First-principles data

crystal	space group	system	theory	remark	highest-frequency Γ mode without LO–TO splitting [cm-1]	measured
Nb₂CPb	P6₃/mmc	-	r²SCAN	without LO-TO splitting	618	-
Sb₂SeTe₂	-	sheet	GGA-PBE	without LO-TO splitting	179	-
CuPdCo₄Pt₂	P2/m	-	MACE-MPA-0 (machine-learned potential)	without LO-TO splitting	243	-
LiAsZr2O6	P4/mmm	-	MACE-MPA-0 (machine-learned potential)	without LO-TO splitting	775	-
gamma′-Ni₃Ga	-	on the lattice of Ni3Si	GGA-PBEsol	without LO-TO splitting	308	-
InAlPSb	Pmm2	-	r²SCAN	without LO-TO splitting	365	-
MgZnGeO₄	Imma	-	MACE-MPA-0 (machine-learned potential)	without LO-TO splitting	627	-
SiC	R3̄m	-	SevenNet-0 (machine-learned potential)	without LO-TO splitting	998	SiC (3C (zinc blende), F-43m): highest zone-centre phonon = 797.5 cm⁻¹ (292 K, FTIR reflectance)
Ir₃Al	Pm3̄m	-	MACE-MPA-0 (machine-learned potential)	without LO-TO splitting	206	-
NaBaCeAsO₆	F4̄3m	-	GGA-PBEsol	without LO-TO splitting	757	-
Sn3GeSi8	Cm	-	PET-OMAD-S (machine-learned potential)	without LO-TO splitting	458	-
TiSe₂	-	sheet	GFN1-xTB (tight binding)	without LO-TO splitting	242	-
Ag₂PbPBr	Cmmm	-	PET-OMAD-S (machine-learned potential)	without LO-TO splitting	309	-
AlCl3	C2/m	+0.5% uniaxial strain along [010]	PBE+D3(BJ)	without LO-TO splitting	440	-
TiNbAlC	P6̄m2	-	PET-OMAD-S (machine-learned potential)	without LO-TO splitting	659	-
Cr₂Si	P3̄m1	-	PET-OMat-S (machine-learned potential)	without LO-TO splitting	366	-
CuBiTe₂	P3m1	-	PET-OMat-S (machine-learned potential)	without LO-TO splitting	169	-
Zn₂TeSe	P3m1	-	MACE-MPA-0 (machine-learned potential)	without LO-TO splitting	209	-
In₅NP₄	R3m	-	GFN1-xTB (tight binding)	without LO-TO splitting	417	-
cubic perovskite LaAlO₃	-	+1% uniaxial strain along [110]	PET-OMAD-S (machine-learned potential)	without LO-TO splitting	660	-
Mg₂STe	P3m1	-	PET-MAD-S 1.6+D3(BJ) (machine-learned potential)	without LO-TO splitting	354	-
BeZnS₂	R3m	+3% biaxial strain in the (0001) plane, other dimensions held	GGA-PBEsol	without LO-TO splitting	552	-
GeSi3	R3m	+4.5% biaxial strain in the (0001) plane, other dimensions held	PET-MAD-S 1.6 (machine-learned potential)	without LO-TO splitting	463	Si0.75Ge0.25 (diamond-type random alloy, Fd-3m): highest zone-centre phonon = 502 cm⁻¹ (film, 300 K, Raman scattering)
Ti₃Sn	Fm3̄m	-	GGA-PBE	without LO-TO splitting	233	-